DFT results

| Compound | Space group | Functional | E_form [eV/atom] | expt. |
|---|---|---|---|---|
| orthorhombic MgSiN2 | - | r²SCAN+rVV10 | -1.42 | - |
| C15 ScIr2 | - | r2SCAN | -0.81 | formation enthalpy -198.9 kJ/mol (powder, direct synthesis calorimetry) |
| H4 Li3 Rh1 | Cmcm | r2SCAN | -0.47 | - |
| Fe1 Na3 O3 | Cc | r²SCAN+U | -1.69 | - |
| EuMoO4 | I41/a | r²SCAN+U+rVV10 | -2.68 | - |
| F2 Hg3 Se2 | I213 | r²SCAN+rVV10 | -0.91 | - |
| Nb5Cu4Si4 | I4/m | r2SCAN | -0.54 | - |
| Nb2CS MAX phase | - | r2SCAN | -0.94 | - |